Relaxed structures from a DFT study of Au on Mg's site in MgF2 (P42/mnm)

They can include metastable forms and reference structures, such as a clean host or a free molecule. Learned potentials proposed many of the starting structures, and made any amorphous part.

A periodic cell (AuF52Mg25, charge -2, atomic moments summing to 0.6 μB), relaxed in r2SCAN:
78
Lattice="9.2388 0 -3.0447 0 4.6194 -9.1341 4.6194 9.2388 0" pbc="T T T"
F 8.339 10.13 -10.661
Mg 11.547 11.61 -10.655
Mg 6.832 6.933 -10.634
F 10.164 8.327 -10.627
F 10.102 12.963 -10.588
F 7.948 5.469 -10.213
Mg 9.223 4.571 -9.144
Mg 4.403 4.757 -9.128
F 2.493 5.576 -9.137
F 10.621 6.01 -9.098
F 5.803 6.154 -9.074
F 3.15 7.935 -9.128
F 7.773 7.882 -9.114
Mg 9.224 9.228 -9.142
Mg 4.588 9.267 -9.109
F 6.03 10.6 -9.141
F 10.614 10.627 -9.142
F 7.889 12.365 -9.123
F 12.471 12.374 -9.071
F 5.514 3.747 -7.66
F 8.332 5.533 -7.569
Mg 2.329 6.86 -7.608
Mg 6.893 6.894 -7.614
F 5.506 8.334 -7.586
F 10.135 8.328 -7.61
F 8.293 10.113 -7.631
F 12.93 10.13 -7.643
F 3.7 10.168 -7.593
Mg 6.913 11.536 -7.611
Mg 11.509 11.541 -7.616
F 0.973 3.615 -7.397
F 3.884 5.668 -7.325
F 10.456 10.763 -6.157
F 3.288 3.16 -6.071
F 7.778 3.274 -6.099
Mg 9.245 4.614 -6.089
F 10.648 6.004 -6.084
F 7.828 7.835 -6.106
F 3.171 7.876 -6.074
Mg 4.597 9.242 -6.086
Mg 9.206 9.249 -6.113
F 6.059 10.572 -6.062
Mg 4.692 4.558 -6.048
F 6.109 5.957 -6.034
F 12.595 10.065 -5.021
F 10.148 8.31 -4.657
Mg 2.323 2.293 -4.569
Mg 6.902 2.315 -4.588
F 10.168 3.701 -4.594
F 3.719 5.5 -4.563
F 8.368 5.525 -4.568
Mg 2.304 6.901 -4.578
Mg 6.964 6.921 -4.552
Mg 11.588 6.962 -4.559
F 5.537 8.293 -4.613
F 8.333 10.11 -4.571
F 0.91 3.69 -4.54
F 5.5 3.681 -4.522
F 1.4 1.388 -3.087
F 6.071 1.384 -3.09
F 3.184 3.26 -3.06
F 6.069 5.951 -3.069
F 3.251 7.741 -3.112
F 7.934 7.786 -3.072
Mg 9.355 9.176 -3.091
Au 9.356 1.075 -3.039
F 7.685 3.36 -3.028
Mg 4.602 4.633 -3.03
Mg 9.253 4.577 -3.044
F 10.606 6.002 -3.043
F 12.336 7.827 -3.039
Mg 4.631 9.179 -3.05
F 3.906 1.045 -1.799
F 5.622 8.231 -1.747
Mg 2.341 2.235 -1.531
F 5.462 3.715 -1.507
F 3.712 5.541 -1.521
Mg 6.946 6.914 -1.526

A periodic cell (AuF52Mg25, charge -2, atomic moments summing to 0.6 μB), relaxed in r2SCAN:
78
Lattice="9.2388 0 -3.0447 0 4.6194 -9.1341 4.6194 9.2388 0" pbc="T T T"
Mg 6.914 6.936 -10.653
F 8.357 10.074 -10.7
Mg 11.56 11.575 -10.66
F 10.13 12.964 -10.647
F 8.236 5.619 -10.466
F 10.323 8.539 -10.402
Mg 9.183 4.621 -9.173
Mg 4.569 4.619 -9.132
Au 1.106 4.737 -9.142
F 10.626 6.018 -9.106
F 5.943 6.053 -9.11
F 3.289 7.794 -9.134
F 7.79 7.917 -9.105
Mg 4.599 9.254 -9.13
Mg 9.205 9.315 -9.09
F 6.065 10.566 -9.135
F 10.583 10.729 -9.089
F 7.983 12.259 -9.135
F 12.368 12.493 -9.076
F 5.504 3.748 -7.596
F 3.704 5.555 -7.581
F 8.299 5.574 -7.63
Mg 6.903 6.944 -7.625
Mg 11.529 6.947 -7.628
Mg 2.234 6.956 -7.614
F 5.52 8.33 -7.603
F 10.133 8.363 -7.605
F 3.698 10.121 -7.573
F 8.308 10.12 -7.553
F 12.937 10.157 -7.646
Mg 6.922 11.488 -7.588
Mg 11.53 11.571 -7.586
F 5.429 12.563 -7.199
F 3.235 3.194 -6.078
F 7.792 3.3 -6.103
Mg 4.599 4.626 -6.083
Mg 9.202 4.706 -6.141
F 6.02 6.009 -6.092
F 10.586 6.12 -6.127
F 3.262 7.789 -6.078
F 7.839 7.82 -6.082
Mg 4.62 9.212 -6.073
Mg 9.241 9.225 -6.059
F 10.573 10.678 -6.106
F 6.117 10.473 -6.02
F 10.31 3.917 -4.827
F 12.86 10.222 -4.792
Mg 2.284 2.309 -4.572
Mg 6.926 2.309 -4.566
F 0.887 3.728 -4.553
F 5.49 3.678 -4.595
F 3.693 5.514 -4.55
F 8.358 5.515 -4.558
Mg 6.943 6.894 -4.555
Mg 11.572 6.943 -4.555
F 5.514 8.272 -4.592
F 10.14 8.33 -4.558
F 8.332 10.135 -4.549
F 1.391 1.389 -3.08
F 3.253 3.17 -3.07
F 7.748 3.285 -3.052
Mg 9.379 4.429 -3.055
F 6.118 5.833 -3.122
F 7.887 7.795 -3.058
F 3.147 7.857 -3.096
F 5.979 1.429 -3.047
F 10.181 2.49 -3.049
Mg 4.625 4.577 -3.05
F 10.635 5.96 -3.042
F 12.408 7.74 -3.041
Mg 4.587 9.217 -3.028
Mg 9.249 9.237 -3.033
F 5.484 7.937 -1.941
F 3.699 5.491 -1.558
Mg 6.968 6.815 -1.563
F 3.71 0.929 -1.542
Mg 2.239 2.331 -1.529
F 5.509 3.7 -1.509
